{"compound": "Sr4PoS3", "space_group": "Pm-3m", "method": "optB88-vdW", "atomic volume [Å3/atom]": 30.9}
{"compound": "Ag₃NbS₄", "space_group": "P4̄3m, cubic", "method": "vdW-DF", "atomic volume [Å3/atom]": 29.1}
{"compound": "Pd₆In₃Tl₂Ga", "space_group": "Cmmm, orthorhombic", "method": "SevenNet-l3i5 (machine-learned potential)", "atomic volume [Å3/atom]": 18.5}
{"compound": "TiNb₂CN₂", "space_group": "I4/mmm, tetragonal", "method": "PET-MAD-S 1.6 (machine-learned potential)", "atomic volume [Å3/atom]": 10.7}
{"compound": "ordered Sc₀.₅Ga₀.₅N", "space_group": "P4/nmm, tetragonal", "method": "PET-OMAD-S (machine-learned potential)", "atomic volume [Å3/atom]": 10.4}
{"compound": "Lu₃AgO₆", "space_group": "P1̄, triclinic", "method": "r²SCAN", "atomic volume [Å3/atom]": 12.8}
{"compound": "CsKMg₂SbAs", "space_group": "Imm2, orthorhombic", "method": "r²SCAN", "atomic volume [Å3/atom]": 32.6}
{"compound": "VRuAs", "space_group": "F-43m", "method": "WC", "atomic volume [Å3/atom]": 15.7}
{"compound": "BaSrIn4O8", "space_group": "P-31m", "method": "r2SCAN+D3(BJ)-ATM", "atomic volume [Å3/atom]": 17.4}
{"compound": "ZrAs", "space_group": "P6₃mc, hexagonal", "method": "GGA-PBEsol", "atomic volume [Å3/atom]": 25.9, "measured": "ZrAs (P63/mmc): volume 20.16 Å³/atom (diffraction)"}
{"compound": "rock-salt SrO", "system": "-0.8% biaxial strain in the (001) plane", "method": "GGA-PBEsol", "atomic volume [Å3/atom]": 16.7, "measured": "unstrained SrO (Fm-3m): volume 14.99 Å³/atom (diffraction)"}
{"compound": "LiO", "space_group": "C2/m", "method": "GGA-PBEsol", "atomic volume [Å3/atom]": 8.8, "measured": "LiO (P63/mmc): volume 8.47 Å³/atom (diffraction)"}